Calculated properties

Calculations on AlB7As8 (space group P-6m2) with PBE+D3(BJ) yield an average volume per atom of 18.3 A^3/atom. Calculations on ordered ZnS0.5Te0.5 (space group P3m1, No. 156) (ε_biax = -2.25% in the (11-20) plane) with HSE06@PBE yield a theoretical minimum direct energy gap of 1.026 eV. With PBE, we obtain for ordered In0.75Al0.25N (space group C2/m, No. 12) (+1% [010] uniaxial strain) an elastic strain energy of 0.935 meV atom⁻¹ and a σ (uniaxial, tension positive) of 2.641 GPa. Calculations on cubic lanthanum aluminate (space group Pm-3m, No. 221) (ε_biax = +1% in the (001) plane) with HSE06 yield a theoretical minimum direct energy gap of 4.870 eV. As measured, unstrained LaAlO3 (R-3c) has a band gap of 5.6 eV (single crystal, optical measurement).